Crystal; Symmetry; Case; Method; Remark; Result; expt.
Ba2As3P4Br; P21/m; -; r2SCAN+rVV10; -; volume 27.2 Å³/atom; -
Ga2S3; C2/m; -; r2SCAN+rVV10; -; volume 19.2 Å³/atom; Ga2S3 (Cc): volume = 21.34 Å³/atom (294 K, diffraction)
wurtzite-derived Zn3MoN4; -; -; at 0 K, r2SCAN; -; "largest clamped Pockels coefficient r 1.95 pm/V; largest clamped n³r 38.0 pm/V; clamped n³r over the permittivity along the field in the best direction 2.75 pm/V"; -
CaZrNbN3; P3m1; -; r²SCAN; -; formation energy -1.57 eV/atom; -
NH4NaI2; P-42m; -; r2SCAN+rVV10; -; volume 17.8 Å³/atom; -
monoclinic Sn5SiO4(PO4)2; P21; -; r2SCAN+rVV10; -; magnetic moment 0.00 μB/atom; -
2H-WSeS; P63mc; -; r2SCAN+D4; -; "density-of-states mass of the electrons 1.79 mₑ; electrons' least distance to the next band, among the states near their edge 0.59 eV; electron mass in the lightest direction 0.52 mₑ; electron mass in the heaviest direction 0.57 mₑ; electrons' distance to the next band at their edge 0.77 eV; density-of-states mass of the holes 0.76 mₑ"; -
trigonal Lu2SiBr2; P-3m1; -; r2SCAN+D4; -; "density 6.54 g/cm³; energy above competing phases -8 meV/atom"; -
orthorhombic LaNi2; Cmmm; -; r²SCAN; the magnetic order is undecided; "largest atomic moment 0.25 μB; magnetisation 0.00 T; size of the spin polarisation at Fermi level 0.0 %; lead of parallel spins over the best other order -1.4 meV per magnetic atom"; -
cubic YRh3C; Pm-3m; (1 0 0)-oriented surface; r²SCAN; -; surface energy 1.87 J/m2; -
HgCdO2; C2/m; -; r²SCAN; -; electronic permittivity 5.33; -
rutile TiO2; -; -; r2SCAN with independent particles and HSE06's gap, at long wavelengths; -; "long-wave birefringence by independent particles 0.185; long-wave refractive index by independent particles 2.45"; size of the birefringence = 0.287 (rutile, visible), refractive index = 2.903 (rutile, at 589 nm, higher of two principal indices)